[vdW-DF3-opt1] NbHf2CN2 (I4mm, #107): calculated electronic band gap = 0.00 eV
[PBEsol] (001)-oriented Sn4Pt surface (P4/nbm, #125), 11.2 Å slab: calculated electronic band gap = 0.00 eV; vs measured: bulk Sn4Pt (orthorhombic Sn4Pt type, Ccce): band gap 0 eV (metallic, no gap)
[r2SCAN] Bi4In8SeS3 (C222, #21): calculated electronic band gap = 0.00 eV
[r²SCAN+D3(BJ)] AsS2 (C2, #5), two-dimensional structure, 1L nanosheet: calculated electronic band gap = 2.51 eV
[TM] CrSeI (P2_1/m, #11): calculated electronic band gap = 0.87 eV
[HSE12s] MnGa12 (Im-3), (001) surface, 11.2 Å film: calculated electronic band gap = 0.00 eV
[r2SCAN] Pb4Sn2S2Te3Se (Amm2) (remark: doubtful: the cells may differ in a second way, such as a distortion that only some of them made, so their differences needn't come from the stated change): calculated electronic band gap = 0.75 eV
[HSE06+D3] SnZrS4 (Cm, #8), two-dimensional structure, 2-layer-thick film: calculated electronic band gap = 1.19 eV